When cubic WTa (Fd-3m, no. 227) (on the lattice of WMo) is calculated with DFT-PBEsol, the electron-phonon coupling constant λ is 0.335 and the electrons' mean free path at 300 K is 14.02 nm.
When trigonal ScGaAl2N4 (P3m1, no. 156) (-0.5% uniaxial strain along [0001]) is calculated with PET-OMat-S (machine-learned potential), the mean lattice thermal conductivity at 300 K is 68.57 W/(m K), the lattice thermal conductivity across the c axis at 300 K is 86.42 W/(m K), the lattice thermal conductivity along the c axis at 300 K is 32.87 W/(m K) and the mean lattice thermal conductivity at 300 K with a single isotope of each element is 70.06 W/(m K).
When Ga2TaSbO8 (Cmmm) is calculated with DFT-r2SCAN, the lowest optical phonon at the zone centre (negative if imaginary) is 60.87 cm⁻¹, the mean electronic relative permittivity is 4.421 and the long-wavelength refractive index (mean over directions) is 2.103.
When orthorhombic BaCu2VS4 (I222, no. 23) is calculated with DFT-HSE06 (remark: doubtful), the computed band gap is 1.0 eV.
When Pb3CdSe2Te2 (R3m) is calculated with DFT-PBEsol (remark: without LO-TO splitting), the highest zone-center phonon is 140 cm-1.
When trigonal Pb2SnSTe2 (P3m1, no. 156) (-1.6% biaxial strain in the (0001) plane) is calculated with DFT-r2SCAN, the strain normal to the (0001) plane is 0.668 %.
We ran r2SCAN+D3(BJ)-ATM on monoclinic Cs4AuCuAs2 (C2/m, no. 12) and found that its computed smallest direct gap is 1.249 eV.
We ran DFT-r2SCAN on Al4P3As (R3m) (-0.5% biaxial strain in the (0001) plane) and found that its volume is 21 Å³/atom.
When trigonal MgZn3Se2Te2 (P3m1, no. 156) (at 8 GPa) is calculated with DFT-HSE06, the computed smallest direct gap is 1.985 eV.
We ran DFT-r2SCAN on Ti2TaW5 (C2/m) (+4.5% biaxial strain in the (001) plane, other dimensions held) and found that its density of states within about 0.2 eV of the Fermi level is 0.918 states/eV per atom, its energy relative to the unstrained cell is 94.71 meV/atom and its mean in-plane stress, positive in tension is 19.10 GPa.
When orthorhombic Na2PbSb2 (Ibam, no. 72) is calculated with PET-OMat-S (machine-learned potential), the volume is 34 Å³/atom.
We ran DFT-PBEsol on Ca2ScTaO6 (Fm-3m) and found that its highest zone-centre vibration of the computed cell is 906.5 cm⁻¹.
We ran DFT-HSE06 on Ru7Al (Fm-3m) and found that its density of states within about 0.2 eV of the Fermi level is 1.042 states/eV per atom.
We ran DFT-r2SCAN on trigonal KLiCdO2 (P3m1, no. 156) and found that its density is 4.338 g/cm³, its mean distance to the nearest neighbour is 2.237 Å, its lattice constant a is 3.492 Å, its lattice constant c is 6.905 Å and its mean distance from the O site to its 4 nearest neighbours is 2.209 Å.
When BaClBr (R-3m) is calculated with AM05, the computed band gap is 5.0 eV.
When Ga4AlAsBi4 (R3m) (on the lattice of Ga4AlAsSb4) is calculated with SOGGA, the density of states within about 0.2 eV of the Fermi level is 0.074 states/eV per atom.
When SrBaBr2 (R-3m) is calculated with MACE-MPA-0 (machine-learned potential) (remark: doubtful: it relaxed to a cell whose proportions differ from the given one's by over 8%), the lowest optical phonon at the zone centre (negative if imaginary) is 13.01 cm⁻¹.
We ran DFT-r2SCAN on SrSn4Se5 (Immm) and found that its electron effective mass is 0.15 m_e.
We ran vdW-DF-cx on tetragonal Cs2SrZnI2Br4 (I4/mmm, no. 139) and found that its lowest optical phonon at the zone centre (negative if imaginary) is -32.45 cm⁻¹.
We ran DFT-r2SCAN on tetragonal ZrTi3Ta4Si4 (I4mm, no. 107) and found that its formation energy is -0.6 eV/atom.
When trigonal TiNbNi2Zn2 (P-3m1, no. 164) is calculated with SevenNet-0 (machine-learned potential), the bulk modulus is 157 GPa.
We ran DFT-HSE06 on trigonal PtNiCuAl3 (P3m1, no. 156) and found that its lowest optical phonon at the zone centre (negative if imaginary) is 91.21 cm⁻¹.
We ran MACE-MPA-0 (machine-learned potential) on tetragonal HfZrMoIr (P4mm, no. 99) and found that its bulk modulus is 179 GPa.
We ran DFT-r2SCAN on monoclinic Au2Ga2Te3Se (C2, no. 5) (-1.2% biaxial strain in the (001) plane) (remark: without LO-TO splitting) and found that its highest zone-center phonon is 221 cm-1.
We ran DFT-PBEsol on hexagonal ScTaB4 (P6/mmm, no. 191) and found that its formation energy is -0.9 eV/atom.
We ran DFT-HSE06 on trigonal PbZnSSe (P3m1, no. 156) and found that its computed band gap is 2.0 eV.
When orthorhombic IrCoGeSi (Pmn21, no. 31) is calculated with HISS+SOC, the volume is 13 Å³/atom.
We ran PET-OMat-S+D3(BJ) (machine-learned potential) on rhombohedral Zn8S3Se5 (R3m, no. 160) and found that its mean lattice thermal conductivity at 300 K is 12.49 W/(m K), its lattice thermal conductivity across the c axis at 300 K is 13.17 W/(m K), its lattice thermal conductivity along the c axis at 300 K is 11.14 W/(m K) and its mean lattice thermal conductivity at 300 K with a single isotope of each element is 12.96 W/(m K).
When unstrained PbO2 (P42/mnm) is measured, the highest zone-centre phonon is 653 cm⁻¹ (Raman). We ran DFT (LDA) on tetragonal lead(IV) oxide (I41/amd, no. 141) (-3% biaxial strain in the (100) plane) (remark: without LO-TO splitting) and found that its highest zone-center phonon is 738 cm-1.
We ran DFT-HSE06 on CaZnO2 (P4/mmm) and found that its volume is 12 Å³/atom.
When tetragonal WRu5Si4 (P4/mmm, no. 123) is calculated with DFT-PBEsol, the volume is 13 Å³/atom.
We ran SevenNet-0 (machine-learned potential) on trigonal niobium subcarbide (P-3m1, no. 164) (+0.8% biaxial strain in the (10-10) plane) (remark: without LO-TO splitting) and found that its highest zone-center phonon is 529 cm-1.